Calculated properties

Crystal, Symmetry, Case, Functional, Remark, Result, observed
HfZrB4, P6/mmm, -, GGA-PBEsol, doubtful: two programs disagree under PBEsol, ρph(300 K) along c 5.990 uOhm cm, -
SrVNO₂, "Ima2, no. 46", -, r²SCAN, -, harmonic mean of the directional hole effective masses 1.297 m_e, -
Lu₃AgO₆, "P2/m, no. 10", -, GGA-PBEsol, -, lowest optical-branch frequency at the BZ center (negative for an imaginary mode) -151.1 1/cm, -
Ca₂MnO₃, "P-3m1, no. 164", -, TASK, -, maximum local spin moment 4.622 Bohr magnetons, -
SbOCl₂Br, "C2/m, no. 12", -, DD-RSH-CAM, -, calculated energy band gap 3.23 eV, -
Li3As, Pm-3n, on the lattice of Li3P, vdW-DF2, -, calculated direct band gap 1.070 eV, -
Rb₂O, "P4₂/mnm, no. 136", -, DFT-LDA, without LO-TO splitting, ω_max(Γ) 275 1/cm, -
Zn₆S₃Se₂Te, "P3m1, no. 156", -, SevenNet-l3i5+D3(BJ) (machine-learned potential), -, lowest optical-branch frequency at the BZ center (negative for an imaginary mode) 22.40 1/cm, -
MoN₂, "P-6m2, no. 187", biaxially strained by +1.5% in the (0001) plane, r²SCAN, -, cell volume per atom 9.7 Å^3/atom, -
YSb, "P6₃/mmc, no. 194", -, GGA-PBEsol, -, lowest optical-branch frequency at the BZ center (negative for an imaginary mode) 124.7 1/cm, -
Sr₂CuO₃, "Immm, no. 71", -, r²SCAN+rVV10, -, cell volume per atom 14.3 Å^3/atom, volume 14.54 Å³/atom (diffraction)
Sr2Cu, Fm-3m, -, rev-vdW-DF2, -, incompressibility 19 GPa, -
ZnAlAsS, "R3m, no. 160", -, r²SCAN, -, ρ 3.895 g/cm^3; mean nearest-neighbour (NN) spacing 2.358 Å; lattice parameter a 3.930 Å; cell parameter along the c axis 19.06 Å; average of the 4 shortest interatomic distances from the As site 2.412 Å, -
LuFCl₂, "C2/c, no. 15", -, HSE, -, calculated direct band gap 6.422 eV, -
In₄BP₂Sb₃, "R3m, no. 160", -, PET-OMAD-S (machine-learned potential), without LO-TO splitting, ω_max(Γ) 653 1/cm, -
Li₆Au₂IBr₃, "C2, no. 5", -, GGA-PBEsol, -, average high-frequency dielectric constant 5.513; static refractive index n(0) averaged over directions 2.348, -
monoclinic NiP₂, "C2/c, no. 15", -, PET-OMAD-S (machine-learned potential), -, Debye temperature from elastic constants 509.2 K, -
Mn3FeRu2Ni3Ga3, Imm2, -, r²SCAN+rVV10, -, net magnetization 1.03 μB/atom, -
AuIn₃As₂Te₂, "P-4m2, no. 115", pressure: 8 GPa, HISS, -, calculated energy band gap 0.70 eV, -
Ti₄CAs₂N, "P-3m1, no. 164", -, DFT-LDA, -, DOS near EF (about ±0.2 eV) 0.539 states/eV per atom, -
RbAlS₂, "Ama2, no. 40", -, r²SCAN, doubtful, harmonic mean of the directional hole effective masses 2.491 m_e, -
Ca₃ZnO₄, "Cmmm, no. 65", -1.6% [001] uniaxial strain, GGA-PBEsol, -, strain energy 1.568 meV/atom; stress along the uniaxial loading direction (positive for tension) -2.559 GPa, -
Hg₇Sn, "Fm-3m, no. 225", -, r²SCAN, -, formation energy per atom 0.07 eV/atom, -
Zr₂V₃Ir, "R-3m, no. 166", -, SevenNet-l3i5 (machine-learned potential), -, lowest optical-branch frequency at the BZ center (negative for an imaginary mode) 63.12 1/cm, -
Na₂ZnSnS₄, "I-42m, no. 121", -, N12-SX, -, calculated direct band gap 2.756 eV, "Na2ZnSnS4 (tetragonal, I-4): band gap 3.1 eV"
Mg₂RhAl₂In, "C2/m, no. 12", -, DFT-LDA, -, DOS near EF (about ±0.4 eV) 0.365 states/eV per atom, -
K4OBrI, I4mm, -, DFT-LDA, -, cell volume per atom 29.9 Å^3/atom, -
orthorhombic CaH₂, -, -, GLLB-SC, -, calculated energy band gap 5.84 eV, -
Sc2SrSnO6, R3, -, GGA-PBEsol, -, formation energy per atom -2.91 eV/atom, -
CaHOF, "R3m, no. 160", biaxially strained by -0.8% in the (0001) plane, r²SCAN, without LO-TO splitting, ω_max(Γ) 3676 1/cm, -
Ca₂IrRhN₂, "Pmmm, no. 47", -, PET-OMat-S (machine-learned potential), -, polycrystalline shear modulus in the Voigt-Reuss-Hill approximation 51.10 GPa; VRH Young's modulus 131.0 GPa; Poisson's ratio (Hill) 0.282; longitudinal acoustic velocity (polycrystalline average) 5.003 km s⁻¹; polycrystalline transverse sound velocity 2.757 km s⁻¹; Debye temperature from elastic constants 358.6 K, -
La₄YLiS₈, "I-4, no. 82", -, GGA-PBEsol, -, formation energy per atom -2.15 eV/atom, -